First-principles data

## SrPbNb2O6 [P4/mmm], +1% uniaxial strain along [001]
DFT (PBE) results
a: 4.056 angstrom
lattice constant c: 8.249 angstrom
density: 7.056 g/cm³
mean distance to the closest neighbouring atom: 2.201 angstrom
shortest O–neighbor distance in the first coordination shell: 2.028 angstrom
distance from oxygen to the furthest atom in its first coordination sphere: 2.091 angstrom

## Cd2InGaAl2O8 [Pm]
DFT (PBE) results
a: 5.678 angstrom
lattice parameter b: 3.277 angstrom
lattice constant c: 9.266 angstrom
density: 5.810 g/cm³
mean distance to the closest neighbouring atom: 1.987 angstrom
angle between the a and c axes of the conventional cell: 101.4 deg

## NbAlN2 [P-3m1], (0001) biaxial strain, ε = -2.4%
DFT (PBE) results
a: 2.837 angstrom
lattice constant c: 5.393 angstrom
density: 6.532 g/cm³
mean distance to the closest neighbouring atom: 2.071 angstrom
shortest N–neighbor distance in the first coordination shell: 2.017 angstrom
distance from nitrogen to the furthest atom in its first coordination sphere: 2.235 angstrom

## β-tridymite SiO2, pressure: 6 GPa
DFT (r2SCAN) results
a: 5.174 angstrom
lattice constant c: 8.440 angstrom
density: 2.039 g/cm³
mean distance to the closest neighbouring atom: 1.584 angstrom
shortest O–neighbor distance in the first coordination shell: 1.584 angstrom
distance from oxygen to the furthest atom in its first coordination sphere: 1.584 angstrom
experiment: SiO2 (tridymite 2H, P63/mmc) at ambient pressure: a = 5.046, c = 8.236 Å; SiO2 (β-tridymite, P63/mmc) at ambient pressure: density = 2.25 g/cm³

## W3MoS5Se3 [Pm], at 8 GPa
rev-vdW-DF2 results
a: 5.453 angstrom
lattice parameter b: 3.153 angstrom
lattice constant c: 11.89 angstrom
density: 8.488 g/cm³
mean distance to the closest neighbouring atom: 2.422 angstrom
shortest W–neighbor distance in the first coordination shell: 2.388 angstrom

## HfPtS4 [P2/m], under uniaxial strain of -3% in the [001] direction
PBE+D3(BJ) results
a: 5.685 angstrom
lattice parameter b: 3.607 angstrom
lattice constant c: 5.685 angstrom
density: 7.161 g/cm³
mean distance to the closest neighbouring atom: 2.438 angstrom
shortest Pt–neighbor distance in the first coordination shell: 2.417 angstrom

## ZnGeN2 [P3m1]
DFT (PBE) results
a: 3.211 angstrom
lattice constant c: 5.353 angstrom
density: 5.769 g/cm³
mean distance to the closest neighbouring atom: 1.892 angstrom
shortest Ge–neighbor distance in the first coordination shell: 1.795 angstrom
distance from germanium to the furthest atom in its first coordination sphere: 1.994 angstrom

## NaCl-type CeO, (111) biaxial strain, ε = -1.5%
DFT (PBEsol) results
a: 4.891 angstrom
density: 8.868 g/cm³
mean distance to the closest neighbouring atom: 2.446 angstrom
shortest O–neighbor distance in the first coordination shell: 2.446 angstrom
distance from oxygen to the furthest atom in its first coordination sphere: 2.446 angstrom
(111) out-of-plane strain: 1.580 %
experiment: CeO (rock salt, Fm-3m): a = 5.089 Å (phase prepared at high pressure); unstrained CeO (Fm-3m): density = 7.9 g/cm³

## MnRuAs [P-62m], (0001) biaxial strain, ε = -3%
DFT (PBEsol) results
a: 6.249 angstrom
lattice constant c: 3.698 angstrom
density: 9.200 g/cm³
mean distance to the closest neighbouring atom: 2.444 angstrom
shortest Ru–neighbor distance in the first coordination shell: 2.362 angstrom
distance from ruthenium to the furthest atom in its first coordination sphere: 2.445 angstrom
experiment: unstrained MnRuAs (P-62m): a = 6.518, c = 3.619 Å

## AlB3N4 [P-43m]
DFT (PBEsol) results
a: 3.819 angstrom
density: 3.441 g/cm³
mean distance to the closest neighbouring atom: 1.637 angstrom

## Sc2NbVAl4Sb4 [C222], (010) biaxial strain, ε = +0.8%
DFT (PBEsol) results
a: 9.187 angstrom
lattice parameter b: 9.355 angstrom
lattice constant c: 5.364 angstrom
density: 5.971 g/cm³
mean distance to the closest neighbouring atom: 2.775 angstrom
shortest Al–neighbor distance in the first coordination shell: 2.769 angstrom

## GeBi3SbTe7 [P3m1]
rev-vdW-DF2 results
a: 4.367 angstrom
lattice constant c: 24.01 angstrom
density: 7.180 g/cm³
mean distance to the closest neighbouring atom: 3.066 angstrom

## Ge6SSe2Te3 [C2/m], pressure: 6 GPa
DFT (PBE) results
a: 6.907 angstrom
lattice parameter b: 11.96 angstrom
lattice constant c: 6.863 angstrom
density: 6.272 g/cm³
mean distance to the closest neighbouring atom: 2.750 angstrom
shortest Se–neighbor distance in the first coordination shell: 2.756 angstrom

## SnSi11 [C222], +1.5% biaxial strain in the (001) plane
DFT (r2SCAN) results
a: 2.757 angstrom
lattice parameter b: 6.960 angstrom
lattice constant c: 20.79 angstrom
density: 3.559 g/cm³
mean distance to the closest neighbouring atom: 2.509 angstrom
shortest Sn–neighbor distance in the first coordination shell: 2.757 angstrom

## BaMnPd3B [Pnma]
DFT (PBE) results
a: 6.090 angstrom
lattice parameter b: 5.995 angstrom
lattice constant c: 11.92 angstrom

## SrSi2 [P4332]
DFT (PBE) results
a: 6.561 angstrom
density: 3.382 g/cm³
mean distance to the closest neighbouring atom: 2.690 angstrom
experiment: a = 6.534 Å (polycrystal, powder X-ray diffraction), density = 3.35 g/cm³ (cubic)